DFT results

At the SevenNet-0 (machine-learned potential) level, monoclinic Ni3Sn4 [C2/m, #12] (biaxially strained by +1% in the (001) plane) shows a mean atomic volume of 18.4 Å^3/atom. When unstrained Ni3Sn4 (C2/m) is measured, the volume is 17.86 Å³/atom (diffraction).

At the LDA level, monoclinic Hf3ZrO8 [C2/m, #12] (biaxially strained by -3% in the (001) plane) shows a lattice parameter a of 9.290 angstrom, a unit cell dimension b of 6.191 angstrom, a length of lattice vector c of 4.972 angstrom, a density of 8.765 g/cc, a mean nearest-neighbor separation of 2.047 angstrom and a shortest center-to-vertex distance in the O coordination polyhedron of 2.045 angstrom.

At the PBE level, rhombohedral LiAg7O4 [R-3m, #166] shows a m_e* of 1.26 m0.

According to PBE, hexagonal Ti6BSi2 [P-62m, #189] (+1.5% [1-100]/[0001] shear strain) has a mean nearest-neighbor separation of 2.494 angstrom, a shortest center-to-vertex distance in the B coordination polyhedron of 2.309 angstrom and a longest B–X distance (X = first-shell neighbor) of 2.327 angstrom.

According to r²SCAN+rVV10, orthorhombic YPb2TaO6 [Amm2, #38] (uniaxial strain ε = +4.5% along [010]) (remark: without LO-TO splitting) has a maximum zone-center phonon frequency (no LO-TO splitting) of 806 1/cm.

At the GW (G₀W₀@PBE) level, orthorhombic SiGe [Ama2, #40] (+1.5% [001]/[010] shear strain) shows a calculated E_gap of 0.77 eV. Experiment gives Si0.5Ge0.5 (alloy, amorphous) an optical gap of 1.45 eV (film, hydrogenated a-Si,Ge:H, about 50 at.% Ge, glow discharge, Tauc plot).

According to SevenNet-l3i5+D3(BJ) (machine-learned potential), tetragonal K2CaH2Cl2 [P4/mmm, #123] has a min. optical phonon freq. at Γ (imag. as negative) of -42.21 1/cm.

At the MACE-MPA-0 (machine-learned potential) level, cubic HfV [Pm-3m, #221] (remark: not the ground state) shows a mean atomic volume of 18.1 Å^3/atom.

According to optB86b-vdW, tetragonal niobium monophosphide (NbP) [I41md, #109] (remark: without LO-TO splitting) has a maximum zone-center phonon frequency (no LO-TO splitting) of 388 1/cm. In the lab, it shows a highest zone-centre phonon of 389.2 cm⁻¹ (non-centrosymmetric body-centred tetragonal (NbAs type), single crystal, 300 K, polarized micro-Raman).

According to PBE, tetragonal LiMg6GaO8 [P4/mmm, #123] (uniaxial strain ε = +2% along [110]) (remark: doubtful) has a hole effective mass m_h* harmonically averaged over directions of 1.460 m0.

According to SevenNet-l3i5 (machine-learned potential), monoclinic KFeCr2O8 [C2/m, #12] (biaxially strained by -1% in the (001) plane) has a mean atomic volume of 16.1 Å^3/atom.

At the PBE level, TaP [I41md] (-4.5% uniaxial strain along [100]) shows a calculated E_gap of 0.00 eV. In experiments on unstrained TaP (I41md), the band gap is 0 eV (metallic, no gap).